Calculated properties

Ge3SSe5 (P3m1, no. 156) | HSE06+D3(BJ) | calculated bandgap energy: 0.30 eV
MgZnSe2 (P-4m2), +2.25% shear strain between [100] and [001] | QSGW | calculated bandgap energy: 3.71 eV
gadolinium arsenate (I41/amd, no. 141), strained +3.38% in shear between [110] and [001] | PBE0 | calculated bandgap energy: 6.80 eV
CuPt-ordered GaAlAs2, -1.5% biaxial strain parallel to (0001) | evGW0@r2SCAN | calculated bandgap energy: 1.85 eV
yttrium niobate (P2/c, no. 13) | HSE06 | calculated bandgap energy: 4.97 eV [expt.: YNbO4 (monoclinic fergusonite, C2/c): band gap 4.55 eV (powder, UV-vis diffuse reflectance)]
CaYAsS (R3m, no. 160), lattice parameters set to CaYPS values | HSE06 | calculated bandgap energy: 0.85 eV
ZrTi4C5 (I4/m, no. 87), lattice parameters set to TaTi4C5 values | HSE06 | calculated bandgap energy: 0.00 eV
H4NF (P-43m, no. 215), strained +1.5% in shear between [110] and [001] | HSE06 | calculated bandgap energy: 8.58 eV
WVTe4 (R3m, no. 160) | LDA | calculated bandgap energy: 0.00 eV
Hg5Se2Te3 (R3m, no. 160), +1.5% [1-100] uniaxial strain | HSE06 | calculated bandgap energy: 0.00 eV
YCu3Zn2 (Cmmm, no. 65) | HSE06 | calculated bandgap energy: 0.00 eV
Cd3SnS3Te (R3m, no. 160) | evGW0@r2SCAN | calculated bandgap energy: 2.09 eV
Ni5PTe2 (I4/mmm, no. 139) | HSE06 | calculated bandgap energy: 0.00 eV
Ba2CuNiO4 (C2/m), -2% biaxial strain in the (001) plane | evGW0@r2SCAN | calculated bandgap energy: 2.22 eV
AlB2-type scandium diboride, uniaxially strained by +3% along [0001], zero transverse strain | rVV10 | calculated bandgap energy: 0.00 eV [expt.: unstrained ScB2 (P6/mmm): band gap 0 eV (a metal, no gap)]
Ba2LaRuO6 (R-3, no. 148), uniaxially strained by +2% along [0001], zero transverse strain | r2SCAN (remark: not the ground state) | calculated bandgap energy: 1.03 eV
CuGeP2 (I-42d), -1% biaxial strain in the (001) plane | r2SCAN+rVV10 | calculated bandgap energy: 0.00 eV
magnesium hexafluorostannate (P312, no. 149) | vdW-DF2 | calculated bandgap energy: 4.38 eV
Au3Zn2 (Immm), on the lattice of Au3Cu2 | MVS | calculated bandgap energy: 0.00 eV
α-cristobalite germanium dioxide (P41212, no. 92), +2.25% [100] uniaxial strain | HSE06 | calculated bandgap energy: 5.52 eV [expt.: unstrained GeO2 (amorphous): optical gap 5.6 eV (absorption edge, fused glass)]
ScZr2N3 (P-3m1, no. 164) | HSE06 | calculated bandgap energy: 0.00 eV
Pt2Ge (P63/mmc, no. 194) | PBEsol | calculated bandgap energy: 0.00 eV
Cd2Be3STe4 (R3m, no. 160) | r2SCAN0 | calculated bandgap energy: 2.27 eV
TaWMo2P4 (Amm2, no. 38) | HSE06 | calculated bandgap energy: 0.00 eV